[PET-OMat-S (machine-learned potential)] In3GaSb4 (R3m): atomic volume = 35.0 Å³ per atom
[r2SCAN+D3(BJ)] monoclinic AgAuS (No. 11), -1% isotropic strain within the (100) plane: atomic volume = 21.8 Å³ per atom
[r2SCAN] HfZrCuZn (P4mm): calculated electronic band gap = 0.00 eV
[HSE06] Sc2As (P4/nmm): softest optical mode frequency at q = 0 (negative if unstable) = 124.7 cm^-1
[PBEsol] cubic MnNi3S4 (No. 215), -0.75% isotropic strain within the (110) plane: atomic volume = 16.1 Å³ per atom
[PET-OMat-S (machine-learned potential)] LiZn2ScSe4 (I-42m): softest optical mode frequency at q = 0 (negative if unstable) = 67.83 cm^-1
[HSE12s] Ti4GaSn (C2/m): density of states within about 0.2 eV of the Fermi energy = 0.432 states/eV per atom
[HISS] Re2MoS5Te (P3m1): largest local spin magnetic moment μ_spin = 0.854 μB
[AM05] tetragonal Ba2Al4Si3As (No. 115): atomic volume = 21.8 Å³ per atom
[HSE12] trigonal Ti2ZrS4Se2 (No. 156), in the unit cell of Hf2ZrS4Se2: calculated minimum vertical band gap = 1.165 eV
[r2SCAN] monoclinic K2YBiSe2S2 (No. 10): mean separation ⟨d⟩ between sulfur and its 6 closest neighbors = 3.070 angstrom, mean separation ⟨d⟩ between selenium and its 6 closest neighbors = 3.060 angstrom
[HISS] monoclinic SiO2 (No. 5), -1.6% isotropic strain within the (010) plane (remark: without LO-TO splitting): highest phonon wavenumber at q = 0 (without LO–TO splitting) = 1269 cm^-1 [lab value: unstrained SiO2 (P42/mnm): highest zone-centre phonon = 966.2 cm⁻¹ (Raman)]
[HSE06] BaCaS2 (P63/mmc): calculated minimum vertical band gap = 3.687 eV
[PET-MAD-S 1.6 (machine-learned potential)] cubic MgTiRuIr (No. 216), -1% isotropic strain within the (111) plane: energy relative to the unstrained structure = 2.762 meV/atom, ⟨σ∥⟩ (tension positive) = -3.087 GPa
[HSE06] rhombohedral CuGeAsS (No. 160): atomic volume = 20.3 Å³ per atom
[PET-MAD-S 1.6 (machine-learned potential)] HfZn3Ga3 (R-3m): single-crystal elastic constant C44 = 36.85 GPa, Poisson's ratio from the Hill-averaged bulk and shear moduli = 0.264, longitudinal acoustic velocity (polycrystalline average) = 4.337 km s⁻¹, isotropic aggregate VS = 2.457 km s⁻¹, θD from elastic constants = 311.4 K